{"compound": "rhombohedral K2Hf(BO3)2", "space_group": "R-3m, no. 166", "method": "DFT (r2SCAN)", "ρ_calc [g/cm^3]": 4.44, "decomposition energy ΔEd (compound minus competing phases) [meV atom⁻¹]": -40, "atomization energy per atom [eV/atom]": 6.28}
{"compound": "monoclinic Cs2ZrSnTe4", "space_group": "C2/c, no. 15", "method": "r²SCAN+rVV10", "calculated minimum direct energy gap [eV]": 1.66}
{"compound": "rhombohedral K2Pb2Se3", "space_group": "R3, no. 146", "method": "DFT (r2SCAN)", "magnetic moment per atom [μ_B/atom]": 0.00}
{"compound": "cubic CuAt", "space_group": "F-43m, no. 216", "method": "r²SCAN+rVV10", "E_f [eV/atom]": 0.04}
{"compound": "trigonal BaTl2H2", "space_group": "P-3m1, no. 164", "method": "DFT (r2SCAN)", "magnetic moment per atom [μ_B/atom]": 0.00}
{"compound": "monoclinic Sr(ClO2)2 (strontium chlorite)", "space_group": "C2/m, no. 12", "method": "derived from perturbation theory for the dielectric response (r²SCAN)", "difference between the in-plane principal refractive indices": 0.228}
{"compound": "Hg3Te2Cl2", "space_group": "I213", "method": "r²SCAN+rVV10", "magnetic moment per atom [μ_B/atom]": 0.00}
{"compound": "tetragonal K2MgH2F2", "space_group": "I4/mmm, no. 139", "method": "the Bethe-Salpeter equation (on r²SCAN's bands)", "lowest singlet exciton binding energy from the Bethe–Salpeter equation [eV]": 1.628, "E(first bright exciton) − E(S1) [meV]": 0.000, "first bright exciton's total oscillator strength [per nm³]": 8.76, "first bright exciton's oscillator strength in its most strongly absorbed polarisation [per nm³]": 13.1, "ΔEST [meV]": 760.1}
{"compound": "Cs2UO2Cl4", "space_group": "C2/m", "method": "DFT (r2SCAN)", "V/N [Å^3/atom]": 29.7, "expt.": "volume 29.24 Å³/atom (diffraction)"}
{"compound": "tetragonal Hf2Au2GaAl", "space_group": "P-4m2, no. 115", "method": "hybrid DFT (HSE06)", "εs": 20.3}
{"compound": "orthorhombic NaScTi2O6", "space_group": "Pmc2_1, no. 26", "method": "hybrid DFT (HSE06)", "calculated minimum direct energy gap [eV]": 4.23, "ρ_calc [g/cm^3]": 4.17}
{"compound": "Hg2InNbF6", "space_group": "R-3m", "method": "r²SCAN+rVV10", "E_f [eV/atom]": -2.38}
{"compound": "cubic Ba2CePtO6", "space_group": "Fm-3m, no. 225", "method": "Boltzmann equation in r²SCAN", "off-diagonal share of the lattice thermal conductivity at 300 K from r2SCAN Boltzmann transport [%]": 6, "directionally averaged lattice contribution to the thermal conductivity at 300 K (DFT, r2SCAN) [W m-1 K-1]": 5.74, "ratio of largest to smallest principal lattice thermal conductivity at 300 K from the phonon Boltzmann equation at the r²SCAN level": 1.00, "smallest principal value of the lattice thermal conductivity tensor at 300 K from the Boltzmann transport equation with r²SCAN [W m-1 K-1]": 5.74}
{"compound": "InGa3Se4", "space_group": "R3m", "method": "hybrid DFT (HSE06)", "calculated electronic band gap [eV]": 1.56}
{"compound": "tetragonal BaMg4Cd4", "space_group": "I4/mmm, no. 139", "system": "wavelength: 800, thickness: 10", "method": "PBEsol, from the optical spectrum", "free-carrier plasma energy [eV]": 5.48}
{"compound": "monoclinic WMoO6", "space_group": "P2_1/m, no. 11", "method": "r²SCAN+D4", "ρ_calc [g/cm^3]": 5.71, "decomposition energy ΔEd (compound minus competing phases) [meV atom⁻¹]": 81, "total DOS at the Fermi energy [per eV per atom]": 0.11}